DFT results

compound & symmetry & case & functional & remark & E$_{f}$ [eV per atom] & lab value \\
\hline
triclinic Ag$_{2}$SnAsSe$_{2}$S$_{2}$ & P1 & (1,1) superlattice & MS1 & doubtful: it includes the strain energy of another functional's geometry & -0.09 & - \\
tetragonal Ta$_{4}$FeP (tantalum iron phosphide) & P4/mcc & - & DFT-PBEsol & - & -0.47 & - \\
tetragonal Cu$_{2}$AlGaTe$_{4}$ (copper aluminum gallium telluride) & I-4 & (1,1) superlattice & DFT-r2SCAN & - & -0.39 & - \\
trigonal Hf$_{2}$Nb$_{2}$C$_{2}$SeS & P3m1 & (2,2) superlattice & r²SCAN+rVV10 & doubtful: it includes the strain energy of another functional's geometry & -1.21 & - \\
tetragonal Mo$_{2}$Ag$_{2}$CuAl$_{3}$ intermetallic & P4mm & - & DFT-PBEsol & - & 0.10 & - \\
monoclinic Fe$_{3}$CoPdPt intermetallic & P2/m & (2,2) superlattice & DFT-PBEsol & - & -0.05 & - \\
trigonal BaInSnH (barium indium tin hydride) & P3m1 & - & DFT-PBEsol & - & -0.51 & - \\
orthorhombic PdSn$_{4}$ intermetallic & Ccce & - & vdW-DF-cx & doubtful: it includes the strain energy of another functional's geometry & -0.25 & formation enthalpy -135 kJ/mol \\
orthorhombic Zn$_{4}$S$_{2}$TeSe & P222$_{1}$ & (2,2) superlattice & DFT-HSE06 & - & -0.81 & - \\
Zn2SnGeAs4 & Pc & 2 + 2 superlattice & DFT-r2SCAN & doubtful: a label or description may not fit the structure that was computed & -0.24 & - \\
tetragonal RhIn$_{2}$ intermetallic & P4/mmm & - & vdW-DF-cx & - & -0.26 & - \\
orthorhombic LuScMn$_{2}$Ru$_{2}$Si$_{2}$Ge$_{2}$ & C222 & (1,1) superlattice & DFT-PBEsol & - & -0.62 & - \\
orthorhombic NiRuAl$_{3}$ intermetallic & Cmme & (2,2) superlattice & DFT (LDA) & doubtful: it includes the strain energy of another functional's geometry & -0.61 & - \\
orthorhombic CsRbCaMgSb$_{2}$ & Pmm2 & (1,1) superlattice & revTPSS & - & -0.73 & - \\
monoclinic CaMgSn$_{2}$O$_{6}$ (calcium magnesium tin oxide) & C2/m & (2,2) superlattice & DFT-PBEsol & - & -2.16 & - \\
ZrTiCo4 & F-43m & - & DFT-HSE06 & - & 0.27 & - \\
hexagonal Hf$_{2}$OsIn$_{3}$ intermetallic & P6$_{3}$/mmc & - & r²SCAN+SOC & - & -0.06 & - \\
rhombohedral ZnHfO$_{3}$ (zinc hafnium oxide) & R3c & - & SevenNet-0+D3(BJ) (machine-learned potential) & - & -2.72 & - \\
monoclinic B$_{4}$SbAsP$_{2}$ & Pm & (2,2) superlattice & DFT-HSE06 & - & -0.11 & - \\
cubic ZrCd$_{6}$ intermetallic & Fm-3m & - & DFT-r2SCAN & - & -0.01 & - \\
hexagonal AmI$_{3}$ (americium triiodide) & P6$_{3}$/m & - & DFT-r2SCAN & - & -1.50 & - \\
La2VWN4 & Pmma & 2 + 2 superlattice & DFT-HSE06 & - & -1.13 & - \\
rhombohedral Pt$_{2}$Co$_{3}$Cu$_{3}$ intermetallic & R-3m & (1,1) superlattice & DFT-r2SCAN & doubtful: it includes the strain energy of another functional's geometry & -0.05 & - \\
Mg2RuAg & P4/mmm & - & DFT-r2SCAN & - & -0.04 & - \\